Simulation summary

Q: What does r²SCAN give for CrSr2AsO6 [Fm-3m]?
A: The net moment is 0.00 μB per atom.

Task: estimate the GGA-PBE result for perovskite strontium cobaltite.
Answer: volume 11.2 Å³ per atom
In experiments on it, the volume is 11.23 Å³/atom (diffraction).

Task: estimate the GGA-PBE result for In3GaSb4 [Pm].
Answer: mean distance from the Sb site to its 4 nearest neighbours 2.830 Å

Task: estimate the r2SCAN+D3(BJ) result for zirconium nitride chloride (ZrNCl) [R-3m] (-4.5% (0001) biaxial strain, out-of-plane dimension fixed).
Answer: mean electron mass 0.70 electron masses

Q: What does GGA-PBE give for KSbO3 [R-3]?
A: The computed band gap is 2.67 eV.

Task: estimate the GGA-PBEsol result for ZrNbNi2 [Pm] (-1.2% uniaxial strain along [010]).
Answer: volume 15.1 Å³ per atom

Q: What does PET-OMat-S (machine-learned potential) give for GeHf2N4 [Pm]?
A: The volume is 15.1 Å³ per atom.

Q: What does GGA-PBE give for ordered In0.25Ga0.25Al0.5Sb [P-4m2]?
A: The lowest optical phonon at the zone centre (negative if imaginary) is 41.75 cm⁻¹.

Task: estimate the GGA-PBEsol result for germanium(IV) sulfide (GeS2) [P6_222].
Answer: volume 28.8 Å³ per atom
In the lab, GeS2 (I-42d) shows a volume of 22.88 Å³/atom (diffraction).

Q: What does r²SCAN give for YSc2AlN4 [Cccm]?
A: The volume is 11.7 Å³ per atom.

Q: What does GGA-PBEsol give for a nanosheet of VWSe2Te2 (uniaxially strained by +6% along a shortest lattice vector, transverse dimensions unchanged) (remark: doubtful)?
A: The work function is 4.83 eV.

Q: What does SCAN give for hexagonal-diamond germanium [P6_3/mmc] (remark: without LO-TO splitting)?
A: The top optical phonon is 295 cm⁻¹.
Experimentally, it has a highest zone-centre phonon of 299 cm⁻¹ (4-layer polytype, powder, Raman).

Task: estimate the MACE-MPA-0 (machine-learned potential) result for ordered BaZr0.5Ti0.5O3 [P4/mmm] (initialized in the P4/mmm phase).
Answer: volume 14.2 Å³ per atom

Task: estimate the GGA-PBE result for the sodium platinum hydride Na2PtH4 [I4/mmm].
Answer: mean electron mass 0.51 electron masses

Q: What does GGA-PBE give for the barium iron arsenide Ba2FeAs2 [Ibam]?
A: The net moment is 0.00 μB per atom.

Q: What does GGA-PBEsol give for the gold indium silicide AuInSi [I4mm]?
A: The lattice constant a is 3.125 Å, the lattice constant c is 11.71 Å, the density is 9.870 g/cm³ and the mean distance to the nearest neighbour is 2.808 Å.